Computed values

Formula & Symmetry & Case & Theory & Remark & Maximum atom-resolved spin moment [μB] & measured \\
\hline
BiCuTlCl$_{6}$ & C2 & (100)-oriented surface, 13.8 Å film & HSE06 & - & 0.673 & - \\
Ir$_{4}$In$_{2}$EuGe$_{4}$ & I$\bar{4}$2m & - & r2SCAN & - & 6.838 & - \\
Cs2NaFeH6 & P-3m1 & - & HSE06 & - & 1.089 & - \\
Mn$_{2}$La$_{3}$N$_{5}$ & Immm & (100)-oriented surface, 5.4 Å film & HSE06 & not the ground state & 3.177 & - \\
SnBi$_{2}$FeO$_{6}$ & P2$_{1}$/c & (010)-oriented surface, 9.0 Å film & r²SCAN+rVV10 & - & 3.458 & - \\
Ca3FeN3 & Cmcm & (001) surface, 7.4 Å film & HSE06 & - & 2.484 & - \\
Ca2GdO3 & C2/m & - & HSE06 & - & 7.046 & - \\
FeFr$_{3}$F$_{6}$ & Fm$\bar{3}$m & (110)-oriented surface, 10.1 Å film & r²SCAN+rVV10 & - & 4.165 & - \\
WNiO$_{4}$ & P2$_{1}$/c & - & HSE06 & - & 1.720 & WNiO4 (P2/c): ordered moment 2.25 μB (single crystal, for Ni, single-crystal neutron diffraction) \\
CoBaSO & P2$_{1}$/m & - & r²SCAN+rVV10 & - & 2.259 & CoBaSO (orthorhombic, BaZnSO type, Cmcm): ordered moment 2.75 μB (for Co, neutron powder diffraction) \\
NbVO$_{4}$ & Pmma & - & HISS & - & 1.524 & - \\
GdO$_{2}$ & C2/m & (010)-oriented surface, 5.8 Å film & HISS & - & 6.928 & - \\